| crystal | space group | method | volume [Å³/atom] | lab value |
|---|---|---|---|---|
| Ti3Sc4O12 | P-1 | DFT-r2SCAN | 10.7 | - |
| VTa2Sr3O9 | P-3m1 | r2SCAN+U | 12.9 | - |
| cubic dysprosium sesquioxide | - | DFT-r2SCAN | 14.9 | volume = 15.01 Å³/atom (diffraction) |
| Ti2Zn2SrO7 | Imm2 | DFT-r2SCAN | 12.2 | - |
| V5CAs3 | P63/mcm | DFT-r2SCAN | 12.8 | - |
| Ba3MnTa2O9 | P-3m1 | r2SCAN+U | 14.1 | - |
| Sr5TeSe4 | I4/m | r2SCAN+rVV10 | 31.7 | - |
| BaBi6O20P4 | P-1 | DFT-r2SCAN | 14.1 | volume = 13.81 Å³/atom (293 K, diffraction) |
| Cs2SrP2O7 | C2/c | DFT-r2SCAN | 17.4 | volume = 17.33 Å³/atom (diffraction) |
| InMg2PN4 | Pmn21 | DFT-r2SCAN | 11.9 | - |
| TiZr2Pb3O9 | Cm | DFT-r2SCAN | 14.1 | - |
| lithium hexafluoromanganate(IV) (Li2MnF6) | P-3m1 | r2SCAN+U | 10.1 | volume = 10.44 Å³/atom (diffraction) |
| strontium nickel molybdate (Sr2NiMoO6) | Fm-3m | r2SCAN+U | 12.2 | Sr2NiMoO6 (I4/m): volume = 12.16 Å³/atom (diffraction) |
| Ca2BN2Cl | Pnma | DFT-r2SCAN | 16.9 | volume = 16.94 Å³/atom (diffraction) |
| ZnSr2As2 | Cmc21 | r2SCAN+rVV10 | 26.8 | - |
| AgRuP2O8 | C2/m | DFT-r2SCAN | 12.5 | - |